{"formula": "Rh₂P", "sg": "Fm3̄m", "measured": "volume 13.90 Å³/atom (diffraction)", "xc": "rSCAN", "volume [Å³ per atom]": 14.1}
{"formula": "CaFeOS", "sg": "Cmc21", "case": "at 8 GPa", "measured": "CaFeOS (P63mc) at ambient pressure: volume 17.29 Å³/atom (293 K, diffraction)", "xc": "MACE-MPA-0 (machine-learned potential)", "remark": "doubtful: it relaxed to a cell whose proportions differ from the given one's by over 8%", "volume [Å³ per atom]": 16.4}
{"formula": "Bi₃Sb", "sg": "Pm", "xc": "PET-OMAD-S (machine-learned potential)", "volume [Å³ per atom]": 33.4}
{"formula": "stannite Cu₂CdSnS₄", "sg": "I4̄2m", "case": "(001) in-plane biaxial strain of +1.2%", "xc": "PBEsol", "volume [Å³ per atom]": 20.9}
{"formula": "SiWO₅", "sg": "I4mm", "case": "P = 3 GPa", "xc": "vdW-DF2", "volume [Å³ per atom]": 15.2}
{"formula": "B2 MgAu", "measured": "volume 17.48 Å³/atom (diffraction)", "xc": "SevenNet-l3i5 (machine-learned potential)", "volume [Å³ per atom]": 18.1}
{"formula": "4H-SiC", "sg": "P6₃mc", "case": "(0001) in-plane biaxial strain of -1.6%", "measured": "unstrained SiC (R3m): volume 10.34 Å³/atom (diffraction)", "xc": "SevenNet-0 (machine-learned potential)", "volume [Å³ per atom]": 10.2}
{"formula": "TaAs", "sg": "Fm-3m", "xc": "PBE", "volume [Å³ per atom]": 18.2}
{"formula": "CdSn₃O₄", "sg": "P4mm", "xc": "PBE+D3(BJ)", "volume [Å³ per atom]": 17.6}
{"formula": "A15 Mo3Ga", "sg": "Pm-3n", "case": "at 1.5 GPa", "measured": "Mo3Ga (Pm-3n) at ambient pressure: volume 15.05 Å³/atom (45 K, diffraction)", "xc": "PBE", "volume [Å³ per atom]": 15.2}
{"formula": "DyNbS4", "sg": "I-4m2", "xc": "PBEsol", "volume [Å³ per atom]": 23.4}
{"formula": "RhCo", "sg": "P3̄m1", "xc": "r2SCAN", "volume [Å³ per atom]": 12.5}
{"formula": "InGaAsSb", "sg": "Pmm2", "xc": "LDA", "volume [Å³ per atom]": 28.0}
{"formula": "Li₃Hg", "sg": "Fm3̄m", "measured": "volume 17.65 Å³/atom (diffraction)", "xc": "revPBE", "volume [Å³ per atom]": 16.9}
{"formula": "InBGaAl2As5", "sg": "R3m", "xc": "r2SCAN", "volume [Å³ per atom]": 22.1}
{"formula": "Gd2CoNi2Si6", "sg": "P2/m", "xc": "PBE+U", "volume [Å³ per atom]": 16.2}